Simulation summary

Ge3Si5 (space group P-4m2), +2.4% biaxial strain parallel to (110) by GFN1-xTB (tight binding) (remark: doubtful: the gap is so narrow that the bands may be crossed or inverted) -> calculated Eg^dir 0.401 eV
InGa4As2Sb3 (space group R3m), -0.75% uniaxial strain along [0001] by HSE06 -> atomic volume 27.5 Å^3/atom
LaCuAlSi2 (space group I-4m2) by HSE12s -> average DOS within approximately ±0.2 eV of the Fermi level 0.353 states/eV per atom
Ga6PAs5 (space group C222) by LDA -> direction-averaged hole mass mh (harmonic mean) 0.091 m₀
PdSe2I6 (space group P-1), P = 4 GPa by rev-vdW-DF2 (remark: without LO-TO splitting) -> highest optical phonon frequency at Γ 234 cm⁻¹
Cd3Sn2SeTe4 (space group I4mm) by r2SCAN+SOC -> average DOS within approximately ±0.2 eV of the Fermi level 0.157 states/eV per atom
L12 Pt3Ag (space group Pm-3m) by optB86b-vdW -> atomic volume 15.7 Å^3/atom; vs experiment: volume 14.83 Å³/atom (diffraction)
S (space group Cmcm), at 8 GPa by HSE06+D3 -> lattice parameter a 8.732 Å, length of lattice vector b 4.660 Å, c-axis lattice parameter 3.662 Å, calculated density 2.858 g/cc, mean nearest-neighbor separation 1.848 Å, smallest first-neighbour distance of sulfur 1.848 Å; vs experiment: S (S8 molecular solid, Fddd) at ambient pressure: density 2.07 g/cm³ (298 K)
AlB2-type TiB2, +2.4% biaxial strain parallel to (10-10) by PBEsol -> atomic volume 8.7 Å^3/atom; vs experiment: unstrained TiB2 (P6/mmm): volume 8.55 Å³/atom (diffraction)
InGa6P7 (space group Imm2), +1.6% biaxial strain in the (001) plane by MACE-MPA-0 (machine-learned potential) -> atomic volume 22.0 Å^3/atom
Z-phase TaCrN (space group P4/nmm) by r2SCAN (remark: without LO-TO splitting) -> highest optical phonon frequency at Γ 588 cm⁻¹
HfTi5C3N3 (space group P4mm) by MS-B86bl -> average DOS within approximately ±0.4 eV of the Fermi level 0.312 states/eV per atom
CdZn2Te3 (space group P3m1) by LDA (remark: without LO-TO splitting) -> highest optical phonon frequency at Γ 196 cm⁻¹
Hf2Ti2C (space group P-3m1), lattice parameters set to Hf2Ti2O values by PBEsol (remark: without LO-TO splitting) -> highest optical phonon frequency at Γ 613 cm⁻¹
Ca3MgCu2 (space group P4/mmm), +1% biaxial strain parallel to (100) by PET-OMat-S (machine-learned potential) -> E_strain 0.770 meV atom⁻¹, average in-plane stress (tensile positive) 0.486 GPa
InYO2 (space group P63/mmc) by rev-vdW-DF2 -> calculated VBM–CBM gap 0.00 eV
wurtz-stannite MgCu2SiSe4 by r2SCAN -> lattice parameter a 7.955 Å, length of lattice vector b 6.782 Å, c-axis lattice parameter 6.514 Å, calculated density 4.681 g/cc, mean nearest-neighbor separation 2.357 Å, smallest first-neighbour distance of magnesium 2.558 Å; vs experiment: a = 7.953, b = 6.797, c = 6.507 Å (293 K, diffraction, on the paper's own axes), density 4.676 g/cm³ (orthorhombic, single crystal, calculated from X-ray cell)
Ga2AlP2As (space group Cm), +1.6% uniaxial strain along [100], other dimensions held by PBEsol (remark: without LO-TO splitting) -> highest optical phonon frequency at Γ 421 cm⁻¹
Cd2SSe (space group P-4m2), +1.5% biaxial strain parallel to (110) by r2SCAN -> lattice parameter a 4.236 Å, c-axis lattice parameter 6.097 Å, calculated density 5.102 g/cc, mean nearest-neighbor separation 2.589 Å, smallest first-neighbour distance of cadmium 2.569 Å, maximum first-shell Cd–neighbour separation r_max 2.651 Å
Sc2GeSe4 (space group C2/m) by PBEsol (remark: doubtful) -> mean high-frequency relative permittivity 13.39, mean phonon thermal conductivity κph at a temperature of 300 K 1.659 W m⁻¹ K⁻¹, directionally averaged lattice thermal conductivity at 300 K without isotope scattering 1.668 W m⁻¹ K⁻¹, n_avg (long-wavelength limit, mean over directions) 3.659
ScZrNi2 (space group P4/mmm), on the lattice of ScZrRu2 by PBEsol -> basal-plane resistivity scaling figure of merit (ρ0λ) 7.798 10⁻¹⁶ Ω m², (ρλ)_c 7.829 10⁻¹⁶ Ω m²
Ca4La4IrRu (space group I4/mmm), +1% biaxial strain in the (001) plane by PET-OMat-S (machine-learned potential) -> E_strain 1.862 meV atom⁻¹, average in-plane stress (tensile positive) 0.813 GPa
Sn11C (space group P3m1) by PBEsol (remark: without LO-TO splitting) -> highest optical phonon frequency at Γ 500 cm⁻¹
SrPd5 (space group P6/mmm) by HSE06 -> average DOS within approximately ±0.4 eV of the Fermi level 0.606 states/eV per atom, highest Gamma-point phonon wavenumber of the calculated cell 235.7 cm⁻¹